Li₂NbBiO₆ in R3, Mo_Nb, substituted fraction x = 1/4 by LDA (remark: doubtful) → net spin magnetic moment per cell 0.000 μB, largest atomic spin magnetic moment 0.000 μB
NbV₂SnO₈ in Immm by PET-OMat-S (machine-learned potential) → bulk modulus B0 179 GPa
WSiC2 in P63mc, neutral Si vacancy, 32-atom cell, from the pure elements by PBEsol → formation energy E_f 4.16 eV
CrO₂, film, in (001) orientation,, ~7 Å thick by r²SCAN+rVV10 → valence band maximum below the vacuum level 6.44 eV
CrMnB₈(100) in C2/m, 5.4 Å slab by PBE → vacuum work function 5.24 eV
C54 TiSi₂(010), 10.3 Å slab by PBEsol → DOS within ~0.2 eV of EF 0.547 states/eV per atom
ordered Sn₂SbBr₀.₂₅Cl₀.₇₅ in R3̄m by SCAN (remark: doubtful: it includes the strain energy of another functional's geometry) → mixing energy relative to Sn₂SbCl and Sn₂SbBr in the R3̄m structure 2.295 meV per atom
In in P63/mmc, (10-10) surface, 11.4 Å film by PW91 (remark: doubtful: it includes the strain energy of another functional's geometry) → surface energy per unit area 0.28 J/m2; vs expt.: In (phase not stated): mean surface energy 0.674 J/m² (high temperature, printed temperature unit doubtful)
WMoS4 in Pmmn by PBE0@PBE → calculated band gap Eg 2.10 eV; vs expt.: WMoS4 (alloy, P63/mmc): band gap 1.4 eV (photoluminescence at ambient conditions)
rutile VO₂(100) in P4₂/mnm, 4.5 Å slab by PBE → net spin moment 0.33 μB per atom
β-PbO in Pbcm, 2D slab, 1L nanosheet by revPBE+D3(BJ) → electron band mass 0.36 m_0
BeBr₂ in P3₁21, Vac_Br×, 27-atom simulation cell by PBE → net spin magnetic moment per cell 1 μB, largest atomic spin magnetic moment 0.269 μB